With EAM (force field), we obtain for PdAg (space group P2$_{1}$/m, No. 11) a G$_{Hill}$ of 38.55 GPa, an E$_{VRH}$ of 106.0 GPa, a polycrystalline Poisson's ratio ν (Hill average) of 0.374, an isotropic aggregate V$_{P}$ of 4.126 km/s, a polycrystalline transverse sound velocity of 1.850 km/s and a Debye temperature Θ$_{D}$ from the average sound velocity of 247.6 K. With LDA, we obtain for YGaF$_{6}$ (space group Fm$\bar{3}$m, No. 225) a G$_{Hill}$ of 40.96 GPa, an E$_{VRH}$ of 108.8 GPa, a C11 of 266.6 GPa, a C12 of 25.42 GPa and a C44 of 15.79 GPa. Calculations on Cd$_{2}$HgSe$_{2}$Te (space group P3m1, No. 156) with MACE-MPA-0 (machine-learned potential) yield a G$_{Hill}$ of 13.53 GPa, an E$_{VRH}$ of 36.27 GPa, a C11 of 60.25 GPa, a C12 of 28.82 GPa, a C13 of 24.64 GPa and a C33 of 65.28 GPa. With r²SCAN, we obtain for cobalt monosilicide (CoSi) (space group P2$_{1}$3, No. 198) (on the lattice of VSi) a G$_{Hill}$ of 51.32 GPa, an E$_{VRH}$ of 52.83 GPa, a C11 of 52.72 GPa, a C12 of -12.96 GPa, a C44 of 69.24 GPa and a polycrystalline Poisson's ratio ν (Hill average) of -0.485. In the lab, unstrained CoSi (P213) shows a C11 of 345.3 GPa (single crystal, 300 K), a C12 of 131.3 GPa (single crystal, 300 K) and a C44 of 115.9 GPa (single crystal, 300 K). With r²SCAN, we obtain for silver selenogallate (AgGaSe$_{2}$) (space group P4$_{2}$/m, No. 84) (on the lattice of AgAlSe2) a G$_{Hill}$ of 4.09 GPa, an E$_{VRH}$ of 10.95 GPa, a C11 of 18.06 GPa, a C12 of 3.67 GPa and a C13 of 6.25 GPa. With PET-OMat-S (machine-learned potential), we obtain for In$_{2}$GeF$_{6}$ (space group C2/m, No. 12) a G$_{Hill}$ of 6.99 GPa, an E$_{VRH}$ of 18.23 GPa, a polycrystalline Poisson's ratio ν (Hill average) of 0.304, an isotropic aggregate V$_{P}$ of 2.447 km/s, a polycrystalline transverse sound velocity of 1.298 km/s and a Debye temperature Θ$_{D}$ from the average sound velocity of 163.3 K. With r²SCAN, we obtain for Sr$_{2}$LuAsO$_{6}$ (space group C2/m, No. 12) a G$_{Hill}$ of 52.01 GPa, an E$_{VRH}$ of 141.3 GPa, a polycrystalline Poisson's ratio ν (Hill average) of 0.359, an isotropic aggregate V$_{P}$ of 5.879 km/s and a polycrystalline transverse sound velocity of 2.761 km/s. Calculations on Hf$_{3}$Ru$_{4}$Al (space group R$\bar{3}$m, No. 166) with PET-OMat-S (machine-learned potential) yield a G$_{Hill}$ of 93.40 GPa, an E$_{VRH}$ of 241.8 GPa, a C11 of 317.1 GPa, a C12 of 129.0 GPa, a C13 of 141.0 GPa and a C33 of 305.4 GPa. Calculations on Lu$_{6}$CN$_{2}$ (space group C2/m, No. 12) with MACE-MPA-0 (machine-learned potential) yield a G$_{Hill}$ of 34.86 GPa, an E$_{VRH}$ of 92.35 GPa, a polycrystalline Poisson's ratio ν (Hill average) of 0.325, an isotropic aggregate V$_{P}$ of 3.599 km/s, a polycrystalline transverse sound velocity of 1.835 km/s and a Debye temperature Θ$_{D}$ from the average sound velocity of 227.7 K. With SevenNet-l3i5 (machine-learned potential), we obtain for Na2Ga2GeSn (space group P-6m2) a G$_{Hill}$ of 10.17 GPa, an E$_{VRH}$ of 27.72 GPa, a C11 of 55.42 GPa, a C12 of 41.23 GPa, a C13 of 22.33 GPa and a C33 of 37.79 GPa. Calculations on Mn2CoAl2B2 (space group Cmmm) with SevenNet-0 (machine-learned potential) (remark: doubtful: it relaxed to a cell whose proportions differ from the given one's by over 8%) yield a G$_{Hill}$ of 70.62 GPa, an E$_{VRH}$ of 189.6 GPa, a polycrystalline Poisson's ratio ν (Hill average) of 0.342, an isotropic aggregate V$_{P}$ of 7.083 km/s, a polycrystalline transverse sound velocity of 3.469 km/s and a Debye temperature Θ$_{D}$ from the average sound velocity of 540.6 K. With PET-MAD-S 1.6 (machine-learned potential), we obtain for KCd$_{2}$Hg$_{2}$Sb$_{3}$ (space group R$\bar{3}$m, No. 166) a G$_{Hill}$ of 14.10 GPa, an E$_{VRH}$ of 35.81 GPa, a C11 of 66.99 GPa, a C12 of 29.13 GPa, a C13 of 10.17 GPa and a C33 of 28.96 GPa.